Relaxed structures from a DFT study of interstitial Mn in TiO2 (I41/amd)

They can include metastable forms and reference structures, such as a clean host or a free molecule. Learned potentials proposed many of the starting structures, and made any amorphous part.

A periodic cell (MnO48Ti24, charge +2, net moment 3 μB), relaxed in HSE06:
73
Lattice="0 0 9.58 -7.5551 7.5551 0 -9.4438 -1.8888 4.79" pbc="T T T"
Ti -3.734 2.866 1.191
Ti -7.437 6.717 1.207
O -9.451 6.472 1.524
O -5.636 2.827 1.605
O -7.56 2.769 3.145
O -11.33 6.659 3.146
O -7.565 6.656 3.14
O -3.774 2.834 3.173
Ti -5.689 -0.946 3.607
Ti -9.438 2.781 3.58
Ti -5.649 2.823 3.605
Ti -9.455 6.652 3.58
O -9.443 0.934 3.987
O -5.662 0.939 4.011
O -1.884 0.943 3.985
O -13.177 4.721 3.997
O -9.438 4.716 4
O -5.699 4.712 3.997
O -9.441 2.83 5.529
O -9.462 6.605 5.529
O -5.665 -0.95 5.564
O -9.466 -0.921 5.577
O -13.219 2.842 5.557
O -5.684 2.83 5.564
Ti -9.442 4.715 5.888
Ti -5.666 0.939 5.983
Ti -1.908 0.915 5.986
Ti -9.425 0.961 5.987
Ti -13.185 4.731 5.973
Ti -5.7 4.702 5.97
O -7.556 0.943 6.397
O -11.323 0.975 6.402
O -3.78 0.951 6.397
O -15.087 4.732 6.373
O -11.296 4.721 6.401
O -7.594 4.723 6.401
O -1.896 0.907 7.949
O -9.437 0.958 7.95
O -13.251 4.708 7.939
O -5.636 4.719 7.938
O -5.667 0.933 7.954
O -9.441 4.714 8.148
Ti -11.358 4.725 8.35
Ti -7.529 4.709 8.349
Ti -7.552 0.935 8.364
Ti -3.783 0.945 8.364
Ti -11.326 0.959 8.361
Ti -15.104 4.715 8.39
O -7.555 -0.95 8.801
O -11.352 2.821 8.819
O -7.513 2.819 8.819
O -3.769 2.829 8.801
O -11.368 6.615 8.821
O -7.53 6.612 8.82
Mn -9.449 4.72 10.217
O -15.128 4.705 10.347
O -11.323 0.912 10.366
O -7.579 0.915 10.37
O -3.764 0.966 10.372
O -11.328 4.717 10.426
O -7.568 4.719 10.422
Ti -7.601 -0.988 10.768
Ti -11.453 2.718 10.785
Ti -7.432 2.713 10.784
Ti -11.46 6.723 10.786
O -9.44 2.965 11.103
O -9.457 -0.971 11.192
O -5.701 -0.94 11.184
O -13.247 2.822 11.161
O -11.324 2.771 12.719
O -7.56 -0.965 12.754
Ti -9.454 -0.969 13.151
Ti -13.23 2.832 13.182

A periodic cell (MnO48Ti24, charge +1, net moment 2 μB), relaxed in HSE06 with forces of up to 0.10 eV/Å left:
73
Lattice="0 0 9.58 -7.5551 7.5551 0 -9.4438 -1.8888 4.79" pbc="T T T"
Ti -3.757 2.848 1.185
Ti -7.469 6.694 1.208
O -9.437 6.498 1.527
O -5.64 2.825 1.61
O -7.561 2.792 3.154
O -3.773 2.827 3.173
O -11.323 6.623 3.159
O -7.563 6.632 3.152
Ti -5.679 -0.95 3.598
Ti -9.437 2.773 3.599
Ti -5.652 2.822 3.6
Ti -9.452 6.658 3.601
O -9.451 0.938 3.982
O -5.663 0.94 4.006
O -1.881 0.941 3.981
O -13.2 4.722 3.999
O -9.432 4.717 4.009
O -5.683 4.712 3.998
O -9.44 2.826 5.537
O -9.457 6.609 5.539
O -9.454 -0.923 5.569
O -5.662 -0.947 5.565
O -13.22 2.842 5.561
O -5.689 2.827 5.563
Ti -9.442 4.719 5.893
Ti -9.436 0.944 5.991
Ti -5.666 0.939 5.981
Ti -1.902 0.941 5.989
Ti -13.21 4.726 5.97
Ti -5.673 4.707 5.975
O -7.557 0.94 6.395
O -11.323 0.967 6.398
O -3.783 0.95 6.393
O -15.088 4.739 6.384
O -11.296 4.722 6.4
O -7.595 4.722 6.403
O -9.439 0.945 7.95
O -1.898 0.928 7.95
O -13.247 4.705 7.942
O -5.648 4.73 7.947
O -5.671 0.939 7.954
O -9.442 4.712 8.145
Ti -11.356 4.724 8.341
Ti -7.527 4.706 8.34
Ti -7.546 0.934 8.365
Ti -3.778 0.936 8.367
Ti -11.33 0.967 8.358
Ti -15.104 4.714 8.392
O -7.555 -0.954 8.799
O -11.342 2.819 8.801
O -7.529 2.819 8.807
O -3.774 2.836 8.792
O -11.356 6.616 8.8
O -7.549 6.612 8.81
Mn -9.462 4.725 10.221
O -11.328 0.913 10.357
O -7.566 0.919 10.364
O -3.775 0.969 10.359
O -15.119 4.703 10.352
O -11.368 4.712 10.414
O -7.552 4.721 10.412
Ti -7.575 -0.974 10.773
Ti -11.418 2.75 10.784
Ti -7.464 2.735 10.781
Ti -11.424 6.692 10.781
O -9.436 2.942 11.103
O -9.456 -0.966 11.191
O -5.702 -0.93 11.197
O -13.251 2.804 11.175
O -11.322 2.814 12.731
O -7.564 -0.963 12.763
Ti -9.444 -0.98 13.145
Ti -13.221 2.824 13.178

A periodic cell (MnO48Ti24, charge +1, net moment 4 μB), relaxed in HSE06 with forces of up to 0.22 eV/Å left:
73
Lattice="0 0 9.58 -7.5551 7.5551 0 -9.4438 -1.8888 4.79" pbc="T T T"
Ti -3.732 2.845 1.187
Ti -7.472 6.705 1.183
O -5.624 2.814 1.616
O -9.456 6.534 1.575
O -11.351 6.601 3.145
O -7.515 2.807 3.182
O -3.759 2.816 3.166
O -7.558 6.607 3.15
Ti -5.69 -0.937 3.604
Ti -9.408 2.815 3.612
Ti -5.636 2.819 3.612
Ti -9.476 6.607 3.592
O -9.436 0.95 4.01
O -5.648 0.938 4.004
O -1.882 0.898 3.971
O -13.224 4.726 4
O -9.421 4.706 4.023
O -5.644 4.716 4.015
O -9.46 -0.933 5.568
O -5.68 -0.945 5.559
O -13.221 2.834 5.567
O -9.433 2.837 5.584
O -5.678 2.819 5.567
O -9.462 6.583 5.559
Ti -13.237 4.718 5.93
Ti -5.665 0.94 5.988
Ti -1.901 0.936 5.958
Ti -9.441 0.98 5.993
Ti -9.431 4.734 6.022
Ti -5.625 4.707 5.962
O -7.556 0.94 6.399
O -3.783 0.931 6.389
O -11.322 0.952 6.383
O -15.108 4.747 6.379
O -11.349 4.728 6.391
O -7.559 4.722 6.418
O -1.89 0.934 7.945
O -5.668 0.952 7.949
O -13.269 4.719 7.937
O -9.439 0.941 7.954
O -9.463 4.725 8.036
O -5.653 4.721 7.988
Ti -3.767 0.934 8.349
Ti -11.461 4.724 8.298
Ti -7.436 4.711 8.326
Ti -7.552 0.947 8.353
Ti -11.327 0.953 8.38
Ti -15.163 4.729 8.4
O -7.564 -0.949 8.792
O -11.338 2.834 8.764
O -7.536 2.824 8.808
O -3.755 2.836 8.787
O -11.367 6.626 8.772
O -7.543 6.616 8.804
O -11.343 0.87 10.307
O -3.776 0.961 10.341
Mn -9.491 4.649 10.311
O -15.136 4.723 10.35
O -11.479 4.783 10.337
O -7.547 0.923 10.354
O -7.486 4.716 10.361
Ti -7.599 -0.968 10.768
Ti -7.434 2.728 10.793
Ti -11.379 2.765 10.766
Ti -11.462 6.687 10.761
O -9.453 -0.952 11.186
O -5.711 -0.897 11.192
O -13.284 2.816 11.218
O -9.372 2.834 11.193
O -7.572 -0.954 12.752
O -11.314 2.845 12.767
Ti -9.455 -0.95 13.154
Ti -13.159 2.807 13.169

A periodic cell (MnO48Ti24, charge +7), relaxed in HSE06 with forces of up to 0.14 eV/Å left:
73
Lattice="0 0 9.58 -7.5551 7.5551 0 -9.4438 -1.8888 4.79" pbc="T T T"
Ti -7.332 6.783 1.141
Ti -3.675 2.877 1.18
O -9.444 6.296 1.361
O -5.594 2.829 1.572
O -7.619 6.656 3.049
O -7.599 2.732 3.063
O -11.282 6.68 3.063
O -3.767 2.857 3.164
Ti -5.717 -0.932 3.59
Ti -9.399 2.69 3.64
Ti -5.615 2.789 3.581
Ti -9.488 6.724 3.642
O -9.431 4.707 3.947
O -9.433 0.881 3.956
O -5.66 0.929 3.981
O -1.874 0.974 3.959
O -13.103 4.716 3.984
O -5.759 4.694 3.979
O -5.611 -0.96 5.541
O -13.126 2.847 5.522
O -9.419 2.8 5.497
O -5.721 2.819 5.54
O -9.479 6.614 5.499
O -9.514 -0.929 5.565
Ti -9.439 4.705 5.737
Ti -13.178 4.745 5.886
Ti -5.689 4.663 5.879
Ti -9.395 0.933 6.011
Ti -5.657 0.93 5.978
Ti -1.924 0.924 6.01
O -15.045 4.719 6.32
O -7.547 0.889 6.386
O -11.3 0.969 6.404
O -3.778 0.983 6.388
O -11.197 4.721 6.528
O -7.685 4.694 6.527
O -1.9 0.817 7.946
O -5.661 0.924 7.946
O -9.421 1.023 7.945
O -13.314 4.684 7.94
O -5.56 4.711 7.935
Ti -7.535 0.892 8.337
Ti -11.308 0.964 8.327
Ti -3.787 0.969 8.339
Ti -11.603 4.735 8.316
Ti -7.272 4.678 8.309
Ti -15.224 4.71 8.393
O -9.436 4.705 8.748
O -7.596 -0.972 8.768
O -3.713 2.825 8.769
O -11.412 2.878 8.834
O -7.43 2.861 8.844
O -7.454 6.529 8.835
O -11.451 6.551 8.843
O -15.224 4.675 10.31
Mn -9.429 4.714 10.349
O -11.272 0.901 10.357
O -7.595 0.873 10.351
O -3.74 0.981 10.354
O -11.163 4.712 10.577
O -7.711 4.703 10.588
Ti -11.54 2.636 10.725
Ti -7.317 2.603 10.748
Ti -7.648 -1.029 10.756
Ti -4.016 -0.754 10.751
O -9.438 3.125 10.942
O -5.737 -0.976 11.149
O -13.275 2.834 11.105
O -9.47 -0.982 11.195
O -11.26 2.75 12.634
O -7.556 -1.013 12.744
Ti -9.463 -0.992 13.116
Ti -13.101 2.814 13.188

A periodic cell (MnO48Ti24, charge +7), relaxed in HSE06 with forces of up to 0.11 eV/Å left:
73
Lattice="0 0 9.58 -7.5551 7.5551 0 -9.4438 -1.8888 4.79" pbc="T T T"
Ti -3.708 2.856 1.177
Ti -7.37 6.724 1.154
O -9.449 6.281 1.42
O -5.606 2.925 1.573
O -7.556 2.696 3.111
O -7.612 6.712 3.104
O -11.289 6.757 3.13
O -3.778 2.745 3.182
Ti -5.683 -1.084 3.566
Ti -9.392 2.668 3.634
Ti -5.642 2.95 3.561
Ti -9.473 6.545 3.598
O -5.668 0.932 3.831
O -1.888 0.961 3.787
O -9.437 0.877 3.972
O -13.106 4.685 3.986
O -9.445 4.686 3.951
O -5.733 4.735 3.985
O -5.615 -0.944 5.513
O -9.407 2.802 5.493
O -5.727 2.809 5.51
O -13.143 2.855 5.54
O -9.448 6.626 5.46
O -9.533 -0.951 5.571
Ti -9.438 4.695 5.797
Ti -13.19 4.737 5.95
Ti -5.699 4.681 5.944
Ti -9.423 0.9 5.994
Ti -5.678 0.931 6.057
Ti -1.909 0.933 6.067
O -15.056 4.727 6.348
O -7.565 0.902 6.384
O -11.317 1.049 6.383
O -3.775 0.973 6.374
O -11.182 4.734 6.542
O -7.696 4.703 6.543
O -5.665 0.921 7.925
O -1.896 0.858 7.934
O -13.29 4.731 7.943
O -5.586 4.697 7.942
O -9.447 0.926 7.956
Ti -11.332 1.097 8.297
Ti -7.581 0.933 8.357
Ti -3.785 0.945 8.352
Ti -7.319 4.68 8.376
Ti -15.203 4.775 8.409
Ti -11.559 4.771 8.376
O -9.441 4.7 8.679
O -7.561 -0.956 8.8
O -7.455 2.806 8.806
O -3.752 2.813 8.79
O -11.437 2.862 8.798
O -11.424 6.614 8.823
O -7.436 6.583 8.809
O -11.284 0.886 10.307
O -15.206 4.682 10.337
Mn -9.443 4.683 10.333
O -7.56 0.898 10.364
O -3.746 0.969 10.363
O -11.279 4.696 10.431
O -7.599 4.703 10.424
Ti -7.605 -0.995 10.769
Ti -11.517 2.665 10.762
Ti -7.347 2.667 10.752
Ti -11.508 6.758 10.757
O -9.424 3.085 10.991
O -13.275 2.799 11.129
O -5.695 -1.052 11.156
O -9.446 -0.983 11.195
O -11.281 2.711 12.658
O -7.522 -0.939 12.767
Ti -9.426 -1.011 13.129
Ti -13.118 2.769 13.197

A periodic cell (MnO48Ti24, charge +7), relaxed in DD-RSH-CAM with forces of up to 0.15 eV/Å left:
73
Lattice="0 0 9.58 -7.5551 7.5551 0 -9.4438 -1.8888 4.79" pbc="T T T"
Ti -3.783 2.808 1.087
Ti -7.375 6.729 1.144
O -9.438 6.259 1.384
O -5.626 2.961 1.627
O -11.253 6.616 3.048
O -7.648 2.689 3.073
O -7.585 6.641 3.066
Ti -5.613 -1.093 3.536
O -4.11 2.237 3.471
Ti -5.88 2.988 3.62
Ti -9.451 6.665 3.634
Ti -9.49 2.713 3.653
O -5.05 1.231 3.873
O -9.462 0.894 4.02
O -1.802 0.922 4.006
O -13.121 4.71 3.968
O -9.412 4.688 3.992
O -5.669 4.765 4.007
O -5.636 -0.818 5.386
O -9.504 2.789 5.51
O -13.179 2.883 5.523
O -5.892 2.867 5.549
O -9.479 6.599 5.503
O -9.544 -0.943 5.583
Ti -9.45 4.706 5.794
Ti -13.212 4.73 5.931
Ti -5.691 4.737 5.949
Ti -9.394 0.911 5.986
Ti -1.864 0.914 6.008
Ti -5.592 1.01 6.013
O -15.052 4.777 6.327
O -7.581 0.91 6.376
O -3.743 1.014 6.401
O -11.227 4.719 6.519
O -11.498 0.947 6.566
O -7.703 4.733 6.551
O -1.867 0.827 7.945
O -5.638 0.932 7.875
O -13.299 4.746 7.904
O -5.588 4.725 7.935
O -9.421 0.996 7.959
Ti -7.494 0.932 8.324
Ti -3.722 0.856 8.331
Ti -11.575 4.675 8.342
Ti -11.16 0.885 8.397
Ti -7.328 4.705 8.358
Ti -15.206 4.801 8.398
O -9.448 4.672 8.66
O -7.562 -0.932 8.787
O -11.537 2.775 8.791
O -7.408 2.82 8.798
O -3.731 2.817 8.823
O -11.416 6.576 8.784
O -7.411 6.598 8.809
O -7.535 0.918 10.328
O -3.79 0.935 10.323
O -15.211 4.721 10.323
Mn -9.443 4.69 10.286
O -11.234 0.903 10.377
O -11.267 4.677 10.372
O -7.624 4.706 10.39
Ti -11.53 2.67 10.703
Ti -7.362 2.684 10.711
Ti -11.498 6.709 10.728
Ti -7.595 -0.962 10.782
O -9.442 3.123 10.958
O -5.683 -1.019 11.133
O -13.283 2.789 11.145
O -9.43 -0.962 11.224
O -11.3 2.749 12.645
O -7.486 -0.888 12.735
Ti -9.411 -0.984 13.139
Ti -13.138 2.782 13.18

A periodic cell (MnO48Ti24, charge +7, net moment 2 μB), relaxed in DD-RSH-CAM with forces of up to 0.11 eV/Å left:
73
Lattice="0 0 9.58 -7.5551 7.5551 0 -9.4438 -1.8888 4.79" pbc="T T T"
Ti -3.815 2.822 1.042
Ti -7.405 6.76 1.156
O -9.438 6.435 1.416
O -5.619 2.986 1.634
O -7.631 2.672 3.082
O -11.28 6.667 3.069
O -7.569 6.652 3.077
Ti -5.613 -1.038 3.549
O -4.265 1.967 3.502
Ti -9.484 2.704 3.59
Ti -5.873 2.965 3.623
Ti -9.447 6.701 3.584
O -5.301 1.068 3.892
O -9.417 4.697 3.906
O -9.459 0.897 3.987
O -1.764 0.947 3.987
O -13.103 4.732 3.968
O -5.674 4.752 4.004
O -5.652 -0.877 5.445
O -9.492 2.797 5.469
O -13.18 2.884 5.498
O -9.473 6.6 5.46
O -9.499 -0.913 5.564
O -5.837 2.853 5.559
Ti -9.445 4.711 5.734
Ti -5.67 4.727 5.947
Ti -13.225 4.754 5.92
Ti -9.331 0.935 5.953
Ti -1.864 0.915 5.972
Ti -5.597 0.984 6.022
O -15.058 4.766 6.332
O -7.553 0.916 6.351
O -3.744 0.974 6.381
O -11.188 4.722 6.538
O -11.577 0.947 6.619
O -7.729 4.725 6.566
O -5.64 0.924 7.893
O -1.868 0.853 7.928
O -9.382 1.014 7.914
O -13.294 4.741 7.91
O -5.584 4.743 7.936
Ti -7.463 0.916 8.344
Ti -3.686 0.875 8.316
Ti -11.577 4.696 8.346
Ti -11.1 0.92 8.381
Ti -7.31 4.718 8.369
Ti -15.2 4.782 8.383
O -9.443 4.685 8.73
O -7.566 -0.937 8.779
O -11.442 2.809 8.8
O -7.461 2.847 8.81
O -3.73 2.826 8.781
O -11.342 6.554 8.786
O -7.472 6.589 8.815
O -7.482 0.912 10.315
O -3.833 0.948 10.28
O -15.198 4.712 10.32
O -11.288 0.899 10.355
O -11.271 4.695 10.45
Mn -9.443 4.704 10.515
O -7.619 4.718 10.46
Ti -11.507 2.669 10.715
Ti -7.383 2.682 10.724
Ti -11.484 6.733 10.738
Ti -7.58 -0.981 10.771
O -9.436 2.974 10.983
O -5.682 -1.016 11.145
O -13.277 2.807 11.128
O -9.428 -0.952 11.201
O -11.313 2.75 12.649
O -7.504 -0.908 12.733
Ti -9.399 -0.974 13.113
Ti -13.129 2.825 13.176

A periodic cell (MnO48Ti24, charge +4, net moment 3 μB), relaxed in DD-RSH-CAM with forces of up to 0.14 eV/Å left:
73
Lattice="0 0 9.58 -7.5551 7.5551 0 -9.4438 -1.8888 4.79" pbc="T T T"
Ti -3.725 2.877 1.188
Ti -7.388 6.757 1.173
O -9.441 6.465 1.436
O -5.627 2.835 1.606
O -7.577 2.729 3.101
O -11.311 6.7 3.1
O -7.566 6.68 3.091
O -3.781 2.841 3.154
Ti -5.691 -0.935 3.597
Ti -9.425 2.699 3.561
Ti -5.646 2.813 3.595
Ti -9.467 6.731 3.562
O -9.439 4.717 3.896
O -9.457 0.901 3.964
O -5.663 0.939 4.014
O -1.874 0.976 3.965
O -13.151 4.723 4.017
O -5.725 4.71 4.015
O -9.434 2.82 5.45
O -13.165 2.856 5.543
O -9.467 6.615 5.451
O -5.625 -0.958 5.556
O -9.449 -0.914 5.558
O -5.722 2.839 5.554
Ti -9.444 4.715 5.713
Ti -5.667 0.941 5.978
Ti -1.915 0.924 5.988
Ti -9.419 0.953 5.989
Ti -13.18 4.743 5.954
Ti -5.705 4.692 5.953
O -7.557 0.921 6.393
O -11.317 0.971 6.403
O -3.779 0.972 6.393
O -15.048 4.73 6.372
O -11.165 4.727 6.537
O -7.729 4.71 6.537
O -5.667 0.935 7.928
O -1.9 0.867 7.929
O -9.434 0.999 7.93
O -13.244 4.709 7.946
O -5.644 4.726 7.945
Ti -7.545 0.917 8.344
Ti -11.326 0.979 8.332
Ti -3.79 0.963 8.343
Ti -15.154 4.717 8.392
Ti -11.465 4.742 8.391
Ti -7.424 4.691 8.391
O -9.445 4.718 8.716
O -7.557 -0.962 8.797
O -11.435 2.839 8.835
O -7.437 2.824 8.833
O -3.772 2.84 8.795
O -11.45 6.61 8.835
O -7.452 6.596 8.837
O -11.332 0.905 10.346
O -7.57 0.895 10.344
O -3.77 0.987 10.345
O -15.182 4.69 10.334
O -11.274 4.72 10.47
Mn -9.446 4.719 10.494
O -7.616 4.714 10.467
Ti -7.608 -0.999 10.766
Ti -3.942 -0.782 10.759
Ti -11.501 2.678 10.751
Ti -7.395 2.663 10.761
O -9.448 2.97 11.019
O -9.463 -0.968 11.194
O -5.709 -0.95 11.185
O -13.285 2.819 11.16
O -7.551 -0.97 12.736
O -11.323 2.75 12.671
Ti -9.453 -0.991 13.122
Ti -13.179 2.828 13.184

A periodic cell (MnO48Ti24, charge +3, net moment 4 μB), relaxed in DD-RSH-CAM:
73
Lattice="0 0 9.58 -7.5551 7.5551 0 -9.4438 -1.8888 4.79" pbc="T T T"
Ti -3.733 2.872 1.186
Ti -7.415 6.745 1.192
O -9.443 6.51 1.516
O -5.634 2.83 1.611
O -7.564 2.757 3.124
O -11.324 6.672 3.123
O -7.556 6.663 3.118
O -3.777 2.835 3.155
Ti -5.688 -0.94 3.602
Ti -9.435 2.736 3.577
Ti -5.649 2.819 3.601
Ti -9.458 6.696 3.578
O -9.451 0.922 3.986
O -5.663 0.939 4.017
O -1.879 0.956 3.985
O -13.181 4.721 4.011
O -9.439 4.717 3.978
O -5.696 4.713 4.01
O -13.199 2.846 5.544
O -9.44 2.823 5.5
O -9.462 6.612 5.5
O -5.652 -0.954 5.554
O -9.442 -0.917 5.561
O -5.695 2.834 5.553
Ti -9.443 4.715 5.821
Ti -5.667 0.94 5.978
Ti -1.91 0.918 5.992
Ti -9.423 0.96 5.993
Ti -13.195 4.737 5.959
Ti -5.692 4.697 5.958
O -7.556 0.936 6.4
O -11.322 0.966 6.406
O -3.78 0.956 6.4
O -15.069 4.727 6.381
O -11.254 4.724 6.451
O -7.637 4.715 6.45
O -5.667 0.935 7.936
O -1.896 0.891 7.937
O -9.438 0.976 7.937
O -13.232 4.713 7.934
O -5.657 4.72 7.933
Ti -11.331 0.968 8.345
Ti -11.384 4.733 8.335
O -9.444 4.716 8.334
Ti -7.505 4.7 8.336
Ti -7.547 0.927 8.351
Ti -3.788 0.954 8.35
Ti -15.117 4.716 8.39
O -7.553 -0.955 8.801
O -11.399 2.832 8.83
O -7.475 2.827 8.83
O -3.774 2.833 8.799
O -11.41 6.607 8.831
O -7.488 6.603 8.832
O -11.34 0.909 10.349
O -7.563 0.906 10.348
O -3.778 0.975 10.349
O -15.147 4.7 10.334
O -11.28 4.718 10.426
O -7.611 4.717 10.424
Mn -9.446 4.718 10.468
Ti -7.601 -0.993 10.765
Ti -11.475 2.69 10.769
Ti -7.412 2.683 10.772
Ti -11.479 6.752 10.771
O -9.446 2.927 11.098
O -9.458 -0.965 11.197
O -5.703 -0.945 11.189
O -13.264 2.821 11.169
O -7.556 -0.964 12.736
O -11.333 2.766 12.697
Ti -9.448 -0.98 13.135
Ti -13.217 2.829 13.181

A periodic cell (MnO48Ti24, charge +1, net moment 2 μB), relaxed in DD-RSH-CAM with forces of up to 0.12 eV/Å left:
73
Lattice="0 0 9.58 -7.5551 7.5551 0 -9.4438 -1.8888 4.79" pbc="T T T"
Ti -3.743 2.857 1.159
Ti -7.431 6.734 1.211
O -5.642 2.854 1.614
O -9.399 6.485 1.554
O -7.568 2.755 3.129
O -7.553 6.668 3.134
O -3.783 2.821 3.152
O -11.322 6.649 3.2
Ti -5.678 -0.957 3.592
Ti -9.439 2.738 3.586
Ti -5.645 2.815 3.604
Ti -9.47 6.69 3.591
O -9.462 0.924 3.992
O -5.671 0.945 4.016
O -1.879 0.951 3.988
O -13.199 4.734 3.998
O -9.433 4.709 3.983
O -5.71 4.706 4.011
O -9.425 2.816 5.501
O -13.209 2.861 5.533
O -9.435 6.608 5.513
O -9.465 -0.915 5.572
O -5.669 -0.944 5.571
O -5.689 2.83 5.55
Ti -9.466 4.719 5.826
Ti -5.656 0.927 5.975
Ti -1.903 0.932 5.997
Ti -9.43 0.952 5.995
Ti -13.187 4.735 5.974
Ti -5.697 4.703 5.958
O -11.261 4.714 6.347
O -7.559 0.938 6.405
O -3.781 0.944 6.381
O -11.322 0.985 6.407
O -15.099 4.722 6.355
O -7.615 4.708 6.434
O -5.674 0.946 7.928
O -1.9 0.923 7.932
O -9.435 0.965 7.935
O -13.309 4.704 7.89
O -5.641 4.736 7.92
Ti -11.339 0.973 8.349
O -9.363 4.698 8.312
Ti -7.517 4.702 8.329
Ti -11.37 4.753 8.341
Ti -7.54 0.928 8.353
Ti -3.784 0.93 8.364
Ti -15.109 4.723 8.384
O -7.546 -0.946 8.815
O -11.383 2.781 8.826
O -7.459 2.811 8.83
O -3.772 2.878 8.772
O -7.508 6.608 8.834
O -11.368 6.664 8.785
O -3.792 1.05 10.302
O -15.146 4.698 10.335
O -11.326 0.897 10.359
O -7.571 0.911 10.361
Mn -9.462 4.719 10.415
O -7.605 4.71 10.419
O -11.297 4.663 10.475
Ti -7.566 -0.991 10.79
Ti -11.47 2.714 10.762
Ti -7.422 2.693 10.772
Ti -11.425 6.724 10.783
O -9.433 2.927 11.093
O -9.461 -0.977 11.209
O -13.258 2.814 11.154
O -5.767 -0.952 11.256
O -11.32 2.78 12.697
O -7.592 -0.956 12.778
Ti -9.442 -0.99 13.138
Ti -13.221 2.833 13.179

A periodic cell (MnO48Ti24, charge +7), relaxed in DD-RSH-CAM:
73
Lattice="0 0 9.58 -7.5551 7.5551 0 -9.4438 -1.8888 4.79" pbc="T T T"
Ti -3.72 2.862 1.086
Ti -7.401 6.75 1.168
O -9.444 6.433 1.435
O -5.599 2.809 1.652
O -7.609 2.748 3.096
O -11.319 6.683 3.095
O -7.588 6.703 3.091
O -3.797 2.876 3.322
Ti -5.674 -0.957 3.58
Ti -9.474 2.716 3.587
Ti -5.844 2.85 3.636
Ti -9.483 6.72 3.578
O -9.449 4.72 3.905
O -9.443 0.902 3.975
O -5.633 0.956 4.017
O -1.938 0.997 3.96
O -13.136 4.726 4.001
O -5.72 4.705 3.997
O -5.628 -0.954 5.543
O -9.44 -0.922 5.54
O -9.447 2.819 5.455
O -13.159 2.852 5.525
O -9.473 6.629 5.45
O -5.795 2.846 5.569
Ti -9.447 4.726 5.729
Ti -9.406 0.937 5.935
Ti -5.653 0.939 5.884
Ti -13.214 4.743 5.929
Ti -5.683 4.713 5.929
Ti -1.909 0.94 5.961
O -15.068 4.713 6.349
O -7.528 0.912 6.433
O -11.341 0.959 6.435
O -3.797 0.979 6.446
O -11.182 4.729 6.55
O -7.722 4.725 6.557
O -1.855 0.866 7.929
O -9.434 1.013 7.93
O -13.302 4.717 7.939
O -5.589 4.742 7.939
O -5.651 0.923 8.102
Ti -7.652 0.91 8.374
Ti -3.607 0.921 8.375
Ti -11.222 0.973 8.354
Ti -15.21 4.737 8.385
Ti -11.59 4.737 8.362
Ti -7.307 4.707 8.368
O -9.444 4.694 8.731
O -7.542 -0.941 8.78
O -11.42 2.844 8.801
O -7.423 2.82 8.812
O -3.763 2.822 8.797
O -11.413 6.602 8.804
O -7.514 6.566 8.819
O -11.276 0.916 10.347
O -15.199 4.697 10.307
O -7.617 0.904 10.353
O -3.703 0.967 10.361
O -11.271 4.718 10.457
Mn -9.443 4.707 10.523
O -7.616 4.7 10.463
Ti -11.503 2.682 10.735
Ti -7.361 2.664 10.735
Ti -7.61 -0.992 10.759
Ti -11.505 6.756 10.771
O -9.446 2.985 11
O -13.276 2.821 11.135
O -9.457 -0.975 11.183
O -5.71 -0.946 11.174
O -7.541 -0.989 12.732
O -11.319 2.752 12.662
Ti -9.39 -0.994 13.11
Ti -13.143 2.855 13.177

A periodic cell (MnO48Ti24, charge +7, net moment 4 μB), relaxed in HSE06 with forces of up to 0.14 eV/Å left:
73
Lattice="0 0 9.58 -7.5551 7.5551 0 -9.4438 -1.8888 4.79" pbc="T T T"
Ti -3.701 2.856 1.1
Ti -7.373 6.727 1.157
O -9.442 6.285 1.407
O -5.583 2.791 1.645
O -7.616 2.759 3.091
O -11.306 6.666 3.09
O -7.603 6.699 3.091
O -3.8 2.859 3.347
Ti -5.662 -0.952 3.59
Ti -9.471 2.732 3.634
Ti -5.84 2.854 3.643
Ti -9.484 6.702 3.626
O -9.437 0.908 3.982
O -5.609 0.96 4.018
O -1.951 0.992 3.967
O -13.133 4.728 3.989
O -9.442 4.721 3.959
O -5.705 4.709 3.985
O -9.448 2.81 5.496
O -13.145 2.85 5.541
O -9.48 6.638 5.49
O -5.615 -0.952 5.555
O -9.495 -0.939 5.571
O -5.826 2.849 5.584
Ti -9.448 4.725 5.768
Ti -5.65 0.942 5.899
Ti -13.193 4.743 5.934
Ti -5.706 4.715 5.938
Ti -9.405 0.921 5.954
Ti -1.913 0.958 5.98
O -15.059 4.706 6.34
O -7.531 0.885 6.425
O -11.332 0.965 6.438
O -3.797 1.014 6.438
O -11.205 4.728 6.521
O -7.702 4.731 6.529
O -1.86 0.854 7.95
O -13.306 4.72 7.941
O -5.588 4.748 7.945
O -9.432 1.034 7.951
O -5.649 0.925 8.117
Ti -11.574 4.733 8.343
Ti -7.327 4.708 8.35
Ti -7.635 0.916 8.377
Ti -3.625 0.918 8.384
Ti -11.237 0.974 8.364
Ti -15.211 4.742 8.394
O -9.448 4.681 8.662
O -7.525 -0.938 8.783
O -11.51 2.817 8.785
O -7.338 2.798 8.791
O -3.777 2.821 8.803
O -11.488 6.624 8.783
O -7.449 6.589 8.808
O -15.222 4.701 10.317
Mn -9.444 4.698 10.317
O -11.215 0.934 10.382
O -7.678 0.92 10.376
O -3.642 0.95 10.39
O -11.291 4.716 10.394
O -7.599 4.691 10.402
Ti -11.537 2.698 10.727
Ti -7.325 2.675 10.72
Ti -7.629 -0.983 10.766
Ti -11.532 6.739 10.754
O -9.446 3.115 10.978
O -13.29 2.817 11.13
O -9.462 -0.984 11.191
O -5.72 -0.933 11.16
O -7.53 -0.957 12.747
O -11.308 2.759 12.664
Ti -9.387 -0.999 13.126
Ti -13.143 2.854 13.191
